Calculated properties

## (110)-oriented chalcopyrite MgSiAs2 surface, 4.2 Å thick film
HSEsol results
calculated energy band gap: 1.8 eV
experiment: bulk MgSiAs2 (I-42d): band gap = 1.83 eV

## intermetallic Fe3Co2Ni (space group Cmmm, #65), Va_Co^0, supercell of 24 atoms
DFT (PBEsol) results
density of states within about 0.4 eV of the Fermi energy: 0.903 states/eV per atom
degree of spin polarisation around E_F: -64.88 %
total magnetic moment per cell: 48.12 Bohr magnetons
largest atomic spin magnetic moment: 2.845 Bohr magnetons

## HfTiSi4 (hafnium titanium silicide) (space group Amm2, #38), Ga_Si (site 3 of 4), doped with 12.5% gallium
DFT (PBE) results
density of states within about 0.4 eV of the Fermi energy: 0.247 states/eV per atom

## Hf2S3Se (space group Cm)
r2SCAN+D3(BJ) results
remark: doubtful
electron band mass: 0.58 m0

## Li2SbNbO6 (space group R-3, #148)
DFT (PBE) results
lattice parameter a: 5.195 Å
c-axis length: 13.85 Å
ρ: 4.994 g/cm3
mean distance to the closest neighbouring atom: 1.987 Å
shortest interatomic distance: 1.984 Å

## zincblende InSb
PET-MAD-S 1.6+D3(BJ) (machine-learned potential) results
V/N: 34 Å³/atom
experiment: volume = 34.12 Å³/atom (diffraction)

## intermetallic CuAuIn2 (space group Cmmm, #65)
DFT (PBE) results
density of states within about 0.4 eV of the Fermi energy: 0.382 states/eV per atom

## GeSn3Si2N8 (space group C2, #5)
DFT (PBEsol) results
lattice parameter a: 9.759 Å
lattice parameter b: 7.139 Å
c-axis length: 6.792 Å